Simulation summary

Compound  Symmetry  Method  Volume [A^3/atom]  expt.
monoclinic Ge1 K2 O1 S2  C2/m, #12  r2SCAN+rVV10  25  -
hexagonal Fe1 Ni6 Pd1  P-6m2, #187  DFT-r2SCAN  11  -
triclinic Ba1 Cl8 H2 Sn1  P-1, #2  r2SCAN+rVV10  26  -
triclinic Cr1 Fe3 O24 P6 V2  P1, #1  r2SCAN+U  12  -
Mg2CoTa2O8  C2/c  r2SCAN+U  11  -
rhombohedral Cd2 Mn1 O6 Pu1  R-3, #148  r2SCAN+U  13  -
MnNi2  Cmcm  DFT-r2SCAN  12  -
La8IrSn2  C2/m  DFT-r2SCAN  32  -
Ba4Sn5Ge2  P2/m  DFT-r2SCAN  34  -
orthorhombic Au1 Cs1 K2 O2  Pnma, #62  DFT-r2SCAN  24  volume = 23.91 Å³/atom (diffraction)
tetragonal Cr1 Cu1 Ga2  P4/mmm, #123  DFT-r2SCAN  14  -
cubic Ir1 Mg1 Ru1 Ta1  F-43m, #216  DFT-r2SCAN  15  -
monoclinic Cl4 I2 K2 Np1  C2/m, #12  r2SCAN+rVV10  34  -
hexagonal Ba1 H3 Na1 Ni1  P63/mmc, #194  DFT-r2SCAN  14  -
trigonal Br6 Na1 Np1 Pb1  P-31c, #163  r2SCAN+rVV10  34  -
orthorhombic Ni1 Sc1 Se3 Sr1  Cmcm, #63  DFT-r2SCAN  22  -
tetragonal Ce1 Cu2 Gd1 O2 Te2  P4mm, #99  DFT-r2SCAN  19  -
orthorhombic Bi1 K1 O5 Ra2  Immm, #71  DFT-r2SCAN  20  -
tetragonal Pd9 Sb2 Sn1  P4/mmm, #123  DFT-r2SCAN  16  -
tetragonal Ag1 Cl7 Fr2  I4/mmm, #139  r2SCAN+rVV10  30  -
monoclinic Hf1 S4 Ti1  P2/m, #10  r2SCAN+rVV10  21  -
monoclinic Ag1 In2 Zr2  C2/m, #12  DFT-r2SCAN  21  -
Ra2NbMoO6  Fm-3m  r2SCAN+U  14  -
rhombohedral Hf3 Mn1 Te8  R-3m, #166  r2SCAN+rVV10  31  -
monoclinic Ca1 O6 Os1 Ti1  C2, #5  DFT-r2SCAN  13  -
orthorhombic As3 Ge3 Rb1  Pnma, #62  r2SCAN+rVV10  26  -
monoclinic Mn1 Pu2 Si2  C2/m, #12  DFT-r2SCAN  20  -
Hf2AuZn  P4/mmm  DFT-r2SCAN  19  -
NiPaF6  Fm-3m  r2SCAN+U  18  -
cubic Ac1 Ca1 Mg2  Fm-3m, #225  DFT-r2SCAN  34  -
tetragonal Cu1 Hf1 Sc1 Zr1  P4mm, #99  DFT-r2SCAN  20  -
Sc3Ni6In2  Im-3m  DFT-r2SCAN  16  -